crystal & space group & case & functional & remark & result & lab value \\
\hline
ZnInAlTe3Se & P1 & holes & r²SCAN + SOC & - & maximum S²σ/τ at room temperature for abs(S) ≥ 100 μV/K 4.4 ×10¹⁰ W/(m K² s); maximum S²σ/τ at 600 K for abs(S) ≥ 100 μV/K 32 ×10¹⁰ W/(m K² s) & - \\
BaFeTeO6 & P312 & - & r²SCAN+U and HSE06 & - & stiffness coefficient c11 185 GPa; stiffness coefficient c12 89.9 GPa; stiffness coefficient c13 51.2 GPa; stiffness coefficient c33 114 GPa; stiffness coefficient c44 30.9 GPa; stiffness coefficient c15 -20.1 GPa & - \\
Sc3AlO6 & R-3 & - & r²SCAN & - & per-axis rms displacement of Sc atoms from equilibrium at 0 K 0.039 Å; per-axis rms displacement of Al atoms from equilibrium at 0 K 0.043 Å; per-axis rms displacement of O atoms from equilibrium at 0 K 0.052 Å & - \\
huntite-type LaFe3(BO3)4 & - & at 600 K & r²SCAN+U & - & grain-interior phonon thermal conductivity parallel to a at 100 nm grain size 2.3 W m-1 K-1; intragrain lattice thermal conductivity along b for a grain size of 100 nm 2.3 W m-1 K-1; intragranular κ_lat along the c axis (grain size 100 nm) 1.9 W m-1 K-1 & - \\
Ba3In2O5F2 & I4/mmm & - & HSE & - & ion-clamped dielectric constant 3.39; n 1.84; double refraction 0.078; normal-incidence reflectivity from ε∞ 0.088; αe 21.2 Å³ per formula unit & - \\
Te2Se & P63mc & mobile electrons & r²SCAN + SOC & The undoped crystal's own electrons and holes change the coefficient by 10 μV/K or more up to 10¹⁹ per cm³ at 600 K and up to 10²⁰ at 900 K, and the second set's often at heavier doping and lower temperature too. Those values hang on the gap, and on giving electrons and holes the same relaxation time. r2SCAN usually makes a gap too narrow. HSE06 gives these bands a gap of 0.41 eV & maximum S²σ/τ at room temperature for abs(S) ≥ 100 μV/K 2.0 ×10¹⁰ W/(m K² s) & - \\
inverse trirutile Cr2TeO6 & - & - & r²SCAN+U & - & formation energy -1.91 eV/atom & - \\
BiGaS3 & Ama2 & - & r²SCAN & signs depend on the cell's orientation & d32 coefficient for second-harmonic generation 13.7 pm/V; d31 coefficient for second-harmonic generation 13.6 pm/V; d33 coefficient for second-harmonic generation -8.84 pm/V & - \\
GaAl2Te3 & C2/m & - & HSE06 + SOC & - & intrinsic thermopower along the most conductive direction at 900 K -28 uV/K; undoped Seebeck coefficient along the second-best conducting direction at 900 K -686 uV/K; intrinsic thermopower along the third most conductive direction at 900 K -100 uV/K & - \\
Na6CaI8 & Fm-3m & at 300 K & r²SCAN+rVV10 & - & median MFP of heat-carrying phonons 17 nm; median phonon group velocity (heat-carrying modes) 1.3 km s⁻¹; median relaxation time of heat-carrying phonons 12 ps & - \\
Sr2Ta2O7 & Cmc21 & mobile electrons & r²SCAN + SOC & - & 900 K Seebeck coefficient when doped to 1e+18 carriers per cubic centimeter -653 uV/K; 900 K Seebeck coefficient when doped to 1e+19 carriers per cubic centimeter -455 uV/K; 900 K Seebeck coefficient when doped to 1e+20 carriers per cubic centimeter -263 uV/K; 900 K Seebeck coefficient when doped to 1e+21 carriers per cubic centimeter -117 uV/K & - \\
CrCl3 & C2/m & - & r²SCAN+U+rVV10 & - & energy above hull (E_hull) 0.0 meV/atom; calculated density 2.95 g/cm³ & CrCl3 (hexagonal): density 2.87 g/cm³ (298 K) \\
ScInO3 & R-3 & - & HSE & - & ion-clamped dielectric constant 4.04; n 2.01; double refraction 0.054; normal-incidence reflectivity from ε∞ 0.113; αe 7.33 Å³ per formula unit & - \\
Bi2Se2S & R-3m & - & r²SCAN+rVV10 & - & pressure dependence ∂νi/∂P of the highest-frequency vibration 0.8 cm-1/GPa; Grüneisen constant of the highest-frequency vibration 0.12; minimum mode Grüneisen parameter γ_min (ω ≥ 50 cm-1) 0.12; B 31 GPa & - \\
Ba2MnTe3 & Pnma & at 300 K & r²SCAN+rVV10 & - & frequency at which the normalised accumulated lattice thermal conductivity reaches 50% 33 1/cm; frequency at which the normalised accumulated lattice thermal conductivity reaches 90% 78 1/cm & - \\
CdSiAsP & I212121 & - & r²SCAN & - & maximum longitudinal piezoelectric stress coefficient 0.10 C m⁻²; longitudinal d_max 1.0 pC/N; max. piezo charge constant d (shear mode) 3.1 pC/N; magnitude of the hydrostatic piezoelectric coefficient dh 0.0 pC/N; maximum longitudinal g coefficient 8.3 mV m/N; maximum k_t² 0.1 % & - \\
NaSi3BO8 & P-1 & - & r²SCAN & - & root mean square displacement (RMSD) of B along the crystallographic a axis at 298 K 0.070 Å; RMS atomic displacement (B, b axis, 298 K) 0.071 Å; rms thermal displacement of B atoms parallel to c at 298 K 0.079 Å; root mean square displacement (RMSD) of O along the crystallographic a axis at 298 K 0.096 Å; RMS atomic displacement (O, b axis, 298 K) 0.094 Å; rms thermal displacement of O atoms parallel to c at 298 K 0.091 Å & - \\
Rh2O3(II) & - & - & r²SCAN + SOC & The undoped crystal's own electrons and holes change the coefficient by 10 μV/K or more up to 10¹⁸ per cm³ at 600 K and up to 10¹⁹ at 900 K, and the second set's often at heavier doping and lower temperature too. Those values, of which some even have their sign reversed, hang on the gap, and on giving electrons and holes the same relaxation time. r2SCAN usually makes a gap too narrow. HSE06 gives these bands a gap of 2.53 eV & thermoelectric power of the undoped crystal parallel to the a axis at 600 K -719 uV/K; thermoelectric power of the undoped crystal parallel to the a axis at 900 K -532 uV/K; thermopower S (undoped, b direction, 600 K) -363 uV/K; thermopower S (undoped, b direction, 900 K) -334 uV/K; Seebeck coefficient Sc of the undoped material at 600 K -161 uV/K; Seebeck coefficient Sc of the undoped material at 900 K -149 uV/K & - \\
ThNiSi & I41md & - & r²SCAN & - & plasma frequency along the a axis 3.2 eV; ωp (E ∥ c) 2.7 eV & - \\
Lu2Ge2O7 & C2/m & - & r²SCAN & - & cell volume per atom 13.6 A^3/atom & Lu2Ge2O7 (P41212): volume 12.57 Å³/atom (diffraction) \\
BaCaMnTe3 & Cmcm & - & r²SCAN+rVV10 and PBEsol+U & - & ion-clamped dielectric constant 7.07; lattice contribution to the static dielectric constant 5.61; n 2.66; double refraction 0.077; normal-incidence reflectivity from ε∞ 0.206; αe 31.9 Å³ per formula unit & - \\
NbAs & I41md & - & r²SCAN & - & directionally averaged linear thermal expansion coefficient αL at 100 K 3.5 ppm/°C; directionally averaged linear thermal expansion coefficient αL at 200 K 5.8 ppm/°C; directionally averaged linear thermal expansion coefficient αL at room temperature 6.5 ppm/°C; directionally averaged linear thermal expansion coefficient αL at 400 K 6.8 ppm/°C; directionally averaged linear thermal expansion coefficient αL at 500 K 6.9 ppm/°C; directionally averaged linear thermal expansion coefficient αL at 700 K 7.1 ppm/°C & - \\
InF3 & Pm-3m & mobile electrons & r²SCAN + SOC & - & 300 K Seebeck coefficient when doped to 1e+18 carriers per cubic centimeter -387 uV/K; 300 K Seebeck coefficient when doped to 1e+19 carriers per cubic centimeter -197 uV/K; 300 K Seebeck coefficient when doped to 1e+20 carriers per cubic centimeter -60 uV/K & - \\
GaWMoO6 & Pc & - & r²SCAN+U & - & per-axis rms displacement of Ga atoms from equilibrium at 0 K 0.036 Å; per-axis rms displacement of W atoms from equilibrium at 0 K 0.026 Å; per-axis rms displacement of Mo atoms from equilibrium at 0 K 0.031 Å; per-axis rms displacement of O atoms from equilibrium at 0 K 0.052 Å & - \\